Sc5Ru4Pt [P4/mmm], (101) surface, 6.2 Å film
functional: r²SCAN
mean distance to the nearest neighbour: 2.616 Å
distance between the film's outermost nuclei: 5.676 Å
shortest distance between two atoms: 2.561 Å

K2HfH6 [P-62m], Rb substituting for K, 8.33% Rb
functional: DD-PBE0
remark: doubtful: differences from other cells or methods may come from unequal k-meshes, smearings or other settings
computed widest gap near the Fermi level: 5.916 eV
computed gap between filled and empty levels: 5.916 eV

AlFeMn<sub>7</sub>Ta<sub>3</sub> [P3m1], neutral vacancy on the Ta sublattice (next to 3 Al, 3 Fe, 9 Mn and 1 Ta), 36-atom cell, chemical potentials of the pure elements
functional: r²SCAN
formation energy: 4.45 eV

ilmenite CdO<sub>3</sub>Sn [R-3], substitutional Sb impurity at the Cd site, sublattice concentration 1/8
functional: r²SCAN
lattice constant a: 5.496 Å
lattice constant c: 15.26 Å
mean distance from the doped site to its 6 nearest neighbours: 2.371 Å
change in volume per atom: 2.320 %

CoIr<sub>3</sub> [Imm2], (100) surface, 8.1-Å-thick slab
functional: vdW-DF-C09
density of states within about 0.2 eV of the Fermi level: 1.583 states/eV per atom
spin polarisation near the Fermi level: -11.45 %
largest spin moment on one atom: 1.610 μB

Mg2La3In4 [C2/m]
functional: PBEsol
density of states within about 0.2 eV of the Fermi level: 0.729 states/eV per atom

Zr4Os [P-1]
functional: BEEF-vdW
density of states within about 0.4 eV of the Fermi level: 1.106 states/eV per atom

Al<sub>2</sub>Ca<sub>6</sub>GaIr<sub>6</sub> [Immm]
functional: r²SCAN
volume: 20.5 Å³ per atom

Al<sub>3</sub>CuTi<sub>2</sub> [P6<sub>3</sub>/mmc], (10-10) surface, 8.9-Å-thick slab
functional: PBEsol
density of states within about 0.2 eV of the Fermi level: 0.919 states/eV per atom
spin polarisation near the Fermi level: -12.70 %
largest spin moment on one atom: 0.550 μB

MgHgS2 [Pmc21]
functional: r²SCAN+rVV10
remark: doubtful: it includes the strain energy of another functional's geometry
formation energy: -0.95 eV per atom

FeGe<sub>2</sub> [I4/mcm], substitutional Sb impurity at the Ge site, sublattice concentration 1/16
functional: LDA
density of states within about 0.4 eV of the Fermi level: 0.568 states/eV per atom
spin polarisation near the Fermi level: -19.50 %
net spin moment of the cell: 11.39 μB
largest spin moment on one atom: 1.645 μB

AlIn<sub>5</sub> [Cmmm], (100) surface, 10.1-Å-thick slab
functional: r²SCAN
surface energy: 0.31 J/m²

Y3RhGa3Si2 [P-62m], (10-10) surface, 17.7 Å film
functional: PBEsol
computed band gap: 0.00 eV

Bf-BTi, (100) surface, 9.8-Å-thick slab
functional: LDA
density of states within about 0.2 eV of the Fermi level: 0.574 states/eV per atom

GeMoPt<sub>2</sub>Si<sub>2</sub>, (010) slab, ~9 Å thick, indexed on the ordered crystal's axes, outermost Si replaced by V
functional: HSE12s
density of states within about 0.2 eV of the Fermi level: 0.471 states/eV per atom

ZrW2MoN2 [P4mm], (110) surface, 6.4 Å film
functional: HSE06
work function: 3.89 eV

C<sub>4</sub>Hf<sub>3</sub>Nb [Cmmm], neutral vacancy on the Hf sublattice (site 1 of 2), 32-atom supercell
functional: r²SCAN
remark: doubtful: the cell's symmetry or starting geometry may have kept it from a lower structure
density of states within about 0.4 eV of the Fermi level: 0.208 states/eV per atom

AlCo<sub>2</sub>Si<sub>2</sub> [P-3m1], (10-10) surface, 10.1-Å-thick slab
functional: HSE06
remark: doubtful: it includes the strain energy of another functional's geometry
surface energy: 2.53 J/m²

ordered Mg<sub>0.4</sub>Zn<sub>0.6</sub>S<sub>0.8</sub>Se<sub>0.2</sub> [I-4m2], (100) surface, 7.8-Å-thick slab
functional: r²SCAN+D3(BJ)
ionization energy: 6.26 eV

Ga2SeS, neutral S-on-Ga antisite (next to 1 Ga, 2 S and 1 Se) in a sheet, 32-atom cell
functional: vdW-DF2
net spin moment of the cell: 1 μB
largest spin moment on one atom: 0.354 μB

tetragonal perovskite O<sub>3</sub>PbTi, substitutional Rh impurity at the Pb site, sublattice concentration 1/8
functional: PBEsol+SOC
net spin moment of the cell: 0.932 μB
largest spin moment on one atom: 0.673 μB
largest orbital moment on one atom, in size: 0.538 μB

GeI<sub>2</sub> [R-3m], two-dimensional crystal, 3-layer
functional: r²SCAN+rVV10
electron affinity: 3.67 eV

V6ZnHgN [I4/mmm]
functional: PBEsol
density of states within about 0.4 eV of the Fermi level: 0.923 states/eV per atom
energy of mixing from V6Zn2N and V6Hg2N in the P4/mmm structure: 5.625 meV/atom

NbRhP [Pnma]
functional: optB86b-vdW
density of states within about 0.4 eV of the Fermi level: 0.627 states/eV per atom

ordered Hf<sub>0.5</sub>Zr<sub>0.5</sub>TaSn [Fmm2]
functional: r²SCAN
density of states within about 0.4 eV of the Fermi level: 0.500 states/eV per atom
shear modulus (Hill average): 47.25 GPa
Young's modulus (Hill average): 127.4 GPa
Poisson's ratio (Hill average): 0.348
longitudinal speed of sound in a polycrystal: 4.206 km/s
transverse speed of sound in a polycrystal: 2.030 km/s

Cr<sub>3</sub>Hf<sub>2</sub>Mn [R-3m], substitutional Ta impurity at the Hf site, sublattice concentration 1/8
functional: WC
remark: doubtful: it includes the strain energy of another functional's geometry
substitution energy: 0.07 eV

HfN<sub>4</sub>Nb<sub>2</sub>W [P-6m2], neutral vacancy on the W sublattice, 32-atom supercell
functional: SOGGA11
density of states within about 0.4 eV of the Fermi level: 0.303 states/eV per atom

Sr2IrAuC [P4/mmm], P substituting for C, 1 in 6
functional: PBEsol
substitution energy: -0.90 eV

Ir<sub>3</sub>Rh [I4/mmm], (100) surface, 3.8-Å-thick slab
functional: BLYP
work function: 4.93 eV

In4Al4As5PSb2 [P1]
functional: PBEsol
longitudinal speed of sound in a polycrystal: 4.582 km/s
transverse speed of sound in a polycrystal: 2.523 km/s
elastic Debye temperature: 281.3 K

Sn [P6<sub>3</sub>/mmc]
functional: PBEsol
volume: 34.8 Å³ per atom
measured: Sn (I41/amd): volume 27.06 Å³/atom (298 K, diffraction)

V2Cl3Br3 [P-62m], Ti substituting for V, 16.7% Ti
functional: N12-SX
net spin moment of the cell: 11 μB
largest spin moment on one atom: 1.966 μB